Al5 Ga1 P6 in P31m / r2SCAN+rVV10 / density 2.65 g/cm³ / energy above competing phases 8 meV/atom / cohesive energy 4.27 eV/atom
As1 Ca2 Li1 Se1 in P6_3/mmc / r2SCAN+rVV10 / formation energy -1.65 eV/atom
Cu2 S3 Si1 in Cmc2_1 / DFT-r2SCAN / magnetic moment 0.00 μB/atom
Al1 Cu1 Mg1 S3 Se2 Zn2 in C222_1, As_Se defect / the study of a defect (r2SCAN, along one configuration coordinate) / room-temperature width of the acceptor's emission band 0.35 eV / defect's Huang-Rhys factor 14.2
Cd4 S1 Te3 in I-42m / r2SCAN+rVV10 / volume 31.9 Å³/atom
cubic boron monoarsenide / G0W0@r2SCAN / calculated band gap by G0W0 2.06 eV [observed: band gap 1.82 eV (cubic (zinc blende), single crystal, 300 K, UV-visible absorption)]
(0001) Sb3 Sc6 Te6 Tl2 surface in P6_3/mcm / DFT-r2SCAN / work function 3.94 eV
La1 Sn1 in Cmcm / derived from r2SCAN, and from the RPA on the lowest face (on RPBE's orbitals, with r2SCAN's relaxation) / ratio of shear modulus times atomic spacing to surface energy by the RPA 12.1
Ni1 S8 W4 in P2_1/m / DFT-r2SCAN / formation energy -0.77 eV/atom
Mg3 Pb3 Y2 in P6_3/mcm / DFT-r2SCAN / volume 28.0 Å³/atom
N4 Nb1 Ta3 in P-62m / DFT-r2SCAN / magnetic moment 0.00 μB/atom
pyrochlore La2Hf2O7 in Fd-3m / r2SCAN+U ΔSCF, scaled to measurement / estimated energy of Ce³⁺'s lowest 4f-5d absorption 3.42 eV
CoTiTaO6 in P42nm, (100) surface, no spin / r2SCAN+U / surface energy 1.40 J/m2
B20 RhSn / DFT-r2SCAN / shear modulus 62 GPa / Young's modulus 165 GPa
Ge2 Li2 Pr1 in I4/mmm / DFT-r2SCAN / bulk modulus 52 GPa
BiSc2O3F3 in P31m / r2SCAN+rVV10 / bulk modulus 60 GPa
Be2 Po1 Te1 in I-42d / DFT-HSE06 / calculated band gap 2.37 eV
(0001) rhombohedral elemental bismuth surface / r2SCAN+rVV10 / surface energy 0.31 J/m2 [observed: Bi (phase not stated): mean surface energy 0.55 J/m² (523 K)]
Hf6 N8 Sc1 in Fm-3m / r2SCAN+rVV10 / formation energy -2.00 eV/atom
Fe3 Pd13 in Amm2, neutral V_Fe defect, iron-rich environment / DFT-r2SCAN / formation energy 1.62 eV
O4 P1 Sn1 in C2/c / DFT-HSE06 / volume 14.4 Å³/atom
Ga1 I1 Te1 in P2_1/c / r2SCAN+D4 / calculated band gap 2.05 eV
Ca3 Li1 Mg3 S8 Y1 in R-3m / DFT-PBEsol / volume 19.8 Å³/atom
Co2 Ga1 Ge1 in Fm-3m / DFT-r2SCAN / bulk modulus 182 GPa